Q: What does HSE06@PBE give for Ge<sub>B</sub> in BPS<sub>4</sub> in I-4 (site fraction 1/5)?
A: The calculated largest gap near E<sub>F</sub> is 2.072 eV, the calculated HOMO-LUMO gap is 0.652 eV, the total spin magnetic moment of the cell is 0.993 Bohr magnetons and the maximum atom-resolved spin moment is 0.142 Bohr magnetons.
In experiments on undoped BPS4 (alloy, Ibam), the band gap is 3.3 eV (UV-vis-NIR spectroscopy).

Task: estimate the PBEsol result for NaBeAs in P6<sub>3</sub>/mmc.
Answer: calculated largest gap near E<sub>F</sub> 1.243 eV and calculated HOMO-LUMO gap 1.243 eV

Q: What does r2SCAN+rVV10 give for BiScO<sub>3</sub> in R3c?
A: The calculated largest gap near E<sub>F</sub> is 3.499 eV and the calculated HOMO-LUMO gap is 3.499 eV.

Task: estimate the PBE0@PBE result for neutral V<sub>S</sub> in Hf<sub>2</sub>N<sub>2</sub>S in Immm (25 atoms/cell) (remark: doubtful).
Answer: calculated largest gap near E<sub>F</sub> 1.798 eV

Task: estimate the r2SCAN result for neutral V<sub>Pb</sub> (3-fold site) in phoenicochroite (CrPb<sub>2</sub>O<sub>5</sub>) (32 atoms/cell).
Answer: calculated largest gap near E<sub>F</sub> 1.490 eV and calculated HOMO-LUMO gap 1.490 eV
In the lab, CrPb2O5 (C2/m) shows a band gap of 2.4 eV (film, spectral photoconductivity).

Task: estimate the r2SCAN result for neutral S<sub>Si</sub> in tetragonal SiS<sub>2</sub> (24 atoms/cell).
Answer: calculated largest gap near E<sub>F</sub> 1.052 eV and calculated HOMO-LUMO gap 1.052 eV

Task: estimate the HSE06@PBE result for neutral V<sub>Se</sub> in ordered Mg<sub>0.5</sub>Hg<sub>0.5</sub>Se<sub>0.5</sub>Te<sub>0.5</sub> in R3m (28 atoms/cell).
Answer: calculated largest gap near E<sub>F</sub> 1.445 eV and calculated HOMO-LUMO gap 1.445 eV

Task: estimate the HSE06@PBE result for K substituting for Cs in Cs2LiIrC6N6 in Fm-3m (1 in 4).
Answer: calculated largest gap near E<sub>F</sub> 6.296 eV and calculated HOMO-LUMO gap 6.296 eV

Q: What does vdW-DF-C09 give for B substituting for C in 3C-SiC in F-43m (1 in 27) (remark: doubtful: the moment doesn't fit the electron count, so bands are partly filled on this k-mesh)?
A: The calculated largest gap near E<sub>F</sub> is 0.928 eV and the calculated HOMO-LUMO gap is 0.000 eV.
In experiments on undoped SiC (3C, F-43m), the band gap is 2.39 eV.

Task: estimate the r2SCAN result for neutral Li<sub>Ga</sub> in LiGaS<sub>2</sub> in P3m1 (36 atoms/cell) (remark: doubtful: the moment doesn't fit the electron count, so bands are partly filled on this k-mesh).
Answer: calculated largest gap near E<sub>F</sub> 1.291 eV and calculated HOMO-LUMO gap 0.000 eV
In experiments on LiGaS2 (Pna21), the optical gap is 4.02 eV (at 80 K, from a Tauc plot of absorption, on a single crystal).

Task: estimate the PBEsol result for In3AlP4 in Pmm2.
Answer: calculated largest gap near E<sub>F</sub> 0.861 eV and calculated HOMO-LUMO gap 0.861 eV
As measured, In3AlP4 (alloy, P63mc) has a band gap of 2.05 eV (nanostructure, 300 K, cathodoluminescence).

Task: estimate the PBE+D3(BJ) result for neutral V<sub>Cd</sub> in CdS in I-4m2 (32-atom simulation cell, -0.5% equibiaxial strain parallel to (001)) (remark: doubtful: the moment doesn't fit the electron count, so bands are partly filled on this k-mesh).
Answer: calculated largest gap near E<sub>F</sub> 1.117 eV and calculated HOMO-LUMO gap 0.000 eV
Experimentally, undoped CdS (P63mc) has a band gap of 2.42 eV.